{"compound": "intermetallic Ti5VCrBi", "space_group": "Pmm2", "method": "r²SCAN", "formation enthalpy [eV per atom]": 0.0}
{"compound": "CaGe2O6Sr", "space_group": "Pmc2_1", "method": "r²SCAN", "magnetic moment per atom [μ_B/atom]": 0.0}
{"compound": "BaO6SrVW", "space_group": "R-3", "method": "r²SCANh", "magnetic moment per atom [μ_B/atom]": 0.0}
{"compound": "Mn2MoO4 (manganese molybdenum oxide)", "space_group": "Fd-3m", "method": "r²SCAN+U", "shear modulus [GPa]": 46, "elastic modulus [GPa]": 126}
{"compound": "BeAl2O4", "space_group": "Pnma", "method": "r²SCAN", "formation enthalpy [eV per atom]": -3.2, "experiment": "formation enthalpy -2301 kJ/mol (298 K, Kubaschewski's thermochemical tables)"}
{"compound": "intermetallic BaSr3Ag4Bi4", "space_group": "C2/m", "system": "(31-1)-oriented surface", "method": "r²SCAN+rVV10", "γ_surf [J/m²]": 0.7}
{"compound": "ZnGe2(NH3)2(CH3)2SeS3", "space_group": "P1", "system": "start: r²SCAN", "method": "GW (G0W0@r²SCAN)", "computed E_gap [eV]": 4.9}
{"compound": "intermetallic Mn2NiCu", "space_group": "I4/mmm", "system": "double counting: fixed, bands: r2scan, kelvin: 600", "method": "r²SCAN+DMFT at 600 K with a fixed double counting", "relative DMFT spectral weight of the magnetic ions at the poorer gap edge (taken as 0 for no gap or a gap set by a wide band) [%]": 0.00, "mean long-time local moment on manganese in dynamical mean-field theory [μ_B]": 3.12}
{"compound": "NiCoO3", "space_group": "R3", "method": "r²SCAN+U", "shear modulus [GPa]": 133, "elastic modulus [GPa]": 333}
{"compound": "LiNO3", "space_group": "P6_322", "method": "r²SCAN", "shear modulus [GPa]": 15, "elastic modulus [GPa]": 41}
{"compound": "MnCo2Ga5", "space_group": "R-3m", "method": "r²SCAN", "formation enthalpy [eV per atom]": -0.1}
{"compound": "intermetallic Co2Ru5", "space_group": "Cmc2_1", "method": "r²SCAN", "density ρ [g/cm³]": 11.54, "decomposition energy (negative if stable) [meV/atom]": 35, "E_coh [eV per atom]": 5.81, "Fermi-level density of states [per eV per atom]": 0.83}
{"compound": "CaMg(BO3)F", "space_group": "Pnma", "method": "HSE", "computed smallest direct band-gap energy Eg,dir [eV]": 6.40}
{"compound": "Ba2NiAlN3 (barium nickel aluminum nitride)", "space_group": "Pbca", "method": "r²SCAN", "maximum magnetic moment on an individual atom [μ_B]": 1.05, "magnetisation μ0M [T]": 0.00, "energetic preference for ferromagnetism over the lowest-lying alternative ordering [meV per magnetic atom]": -31}
{"compound": "RbTl2Fe3O6 (rubidium thallium iron oxide)", "space_group": "P2_1", "method": "r²SCAN+rVV10", "density ρ [g/cm³]": 5.92, "decomposition energy (negative if stable) [meV/atom]": 54, "E_coh [eV per atom]": 4.59}
{"compound": "GeNi2O5Zn", "space_group": "P6_3/mmc", "method": "r²SCAN+U", "formation enthalpy [eV per atom]": -1.4}